DFT results

* LiMnF3 [R-3c]: DFT-PBE (remark: not the ground state) V/N 12.2 Å³/atom
* tetragonal BaAgTeF [P4/nmm]: SevenNet-l3i5 (machine-learned potential) V/N 25.8 Å³/atom
* CaMn2Sb2 [P-3m1], at 6 GPa: DFT-PBE V/N 23.0 Å³/atom
* monoclinic In2GaPAs2 [Cm], +1% uniaxial strain along [001]: DFT-PBEsol V/N 25.5 Å³/atom
* cubic MgZn3O4 [Pm-3m]: SevenNet-l3i5 (machine-learned potential) V/N 10.1 Å³/atom
* monoclinic La4PdNiO8 [C2/m], at 1.5 GPa: PET-OMat-S (machine-learned potential) (remark: not the ground state) V/N 14.8 Å³/atom
* B1 BaSe, at 0.5 GPa: vdW-DF2 V/N 38.9 Å³/atom; vs lab value: BaSe (Fm-3m) at ambient pressure: volume = 35.94 Å³/atom (diffraction)
* tetragonal Na2TaNbO6 [P4/m]: DFT-PBE V/N 12.2 Å³/atom
* IrNiGe4 [I4/mcm]: DFT-PBE V/N 15.7 Å³/atom
* monoclinic CoNiO2 [P2/m], -1% biaxial strain in the (010) plane: DFT-PBE V/N 9.3 Å³/atom
* cubic BaPbTi2O6 [Fm-3m]: MACE-MPA-0+D3(BJ) (machine-learned potential) V/N 12.6 Å³/atom
* Ta2Mo3Co3 [Amm2]: DFT-PBE V/N 14.5 Å³/atom
* Rb6GaAlO6 [Cm], -3.6% biaxial strain in the (001) plane: MACE-MPA-0 (machine-learned potential) V/N 20.1 Å³/atom
* LaCu2 [P6/mmm]: WC V/N 20.0 Å³/atom; vs lab value: volume = 20.81 Å³/atom (diffraction)
* orthorhombic Na2GeO3 [Cmc2_1], -1.5% biaxial strain in the (001) plane: PET-OMat-S (machine-learned potential) V/N 14.2 Å³/atom; vs lab value: unstrained Na2GeO3 (Cmc21): volume = 13.83 Å³/atom (diffraction)
* trigonal CdZnSSe [P3m1], +1.5% biaxial strain in the (0001) plane: DFT (r2SCAN) V/N 24.5 Å³/atom
* rhombohedral AuSbSSe [R3m], at 3 GPa: DFT-PBEsol V/N 25.9 Å³/atom
* orthorhombic Cs2Pb2Cl3IBr2 [Pmm2], -1% biaxial strain in the (001) plane: DFT-PBEsol V/N 38.7 Å³/atom
* hexagonal Zr4AlN3 [P6_3/mmc], at 5 GPa: PET-OMAD-S (machine-learned potential) V/N 13.6 Å³/atom
* CsSnBr2I [Amm2], -1% uniaxial strain along [001]: PET-MAD-S 1.6 (machine-learned potential) V/N 42.1 Å³/atom
* monoclinic AuIn2Sn2 [C2/c]: DFT (r2SCAN) V/N 25.0 Å³/atom
* orthorhombic Pd2In3Al [Cmmm]: DFT-PBEsol V/N 20.3 Å³/atom
* tetragonal SnCdS2 [P4/mmm]: vdW-DF-C09 V/N 21.9 Å³/atom
* trigonal Ti4In2CN [P-3m1], -3% uniaxial strain along [11-20]: DFT-PBEsol V/N 14.1 Å³/atom